formula & symmetry & case & method & remark & bulk elastic modulus [GPa] & experimental value \\
\hline
face-centered cubic ruthenium & - & under 4 GPa pressure & MACE-MPA-0 (machine-learned potential) & - & 341 & Ru (hcp, P63/mmc): bulk modulus = 319.1 GPa (powder, 300 K, XRD compression curve to 151 GPa) \\
L12 NiAu$_3$ & - & - & RPBE & - & 139 & - \\
GaTaC2 & P63mc & - & SevenNet-l3i5 (machine-learned potential) & - & 244 & - \\
CoNiCuAl$_3$ & P4mm & - & PET-OMat-S (machine-learned potential) & - & 145 & - \\
TiPtS4 & P2/m & - & PET-OMAD-S+D3(BJ) (machine-learned potential) & - & 56 & - \\
Mg$_2$Zn$_3$O$_5$ & I$\bar{4}$m2 & - & rigid-ion Morse (force field) & - & 138 & - \\
Sn$_3$SSe$_2$ & P$\bar{3}$m1 & same cell size and shape as Pb$_3$SSe$_2$ & DFT-PBE & - & 36 & - \\
Ta$_2$HfC$_3$ & I4/mmm & - & DFT-PBEsol & - & 315 & - \\
TaNbN2 & P-6 & - & PET-MAD-S 1.6 (machine-learned potential) & - & 266 & - \\
Li$_2$YBiS$_4$ & C2/m & - & SevenNet-l3i5+D3(BJ) (machine-learned potential) & - & 51 & - \\
Li$_2$HfWO$_6$ & R3 & - & DFT-PBE & - & 120 & - \\
CdZn$_3$Te$_4$ & P$\bar{4}$3m & - & r2SCAN+D3(BJ) & - & 49 & - \\
half-Heusler ScPdSb & - & - & DFT-r2SCAN & - & 109 & - \\
W$_6$PtCo & Pm$\bar{3}$ & - & EAM (force field) & - & 271 & - \\
C7Si & P3m1 & - & PET-OMAD-S (machine-learned potential) & - & 331 & - \\
BiGa3N4 & Pm & - & GFN1-xTB (tight binding) & - & 93 & - \\
Ga$_3$P$_2$Sb & P3m1 & - & DFT-PBEsol & - & 69 & - \\
Na3LiS4 & P-3m1 & - & PET-MAD-S 1.6+D3(BJ) (machine-learned potential) & doubtful: the cell is unstable against strain in DFT & 32 & - \\
KEuPd5Ag5 & Cmm2 & - & PET-OMat-S (machine-learned potential) & - & 73 & - \\
B32 LiGa & - & - & AM05 & - & 49 & - \\
Te & Pm-3m & - & PBE+D3(BJ) & - & 57 & Te (P3121): bulk modulus = 23 GPa (measurement temperature between 1 and 300 K) \\
Mg2SSe & P-4m2 & - & DFT-PBE & - & 50 & - \\
Ti2NiAl3 & Pmm2 & - & MACE-MPA-0 (machine-learned potential) & - & 131 & - \\
Pd$_8$In$_3$Bi & P$\bar{6}$m2 & - & MACE-MPA-0 (machine-learned potential) & - & 115 & - \\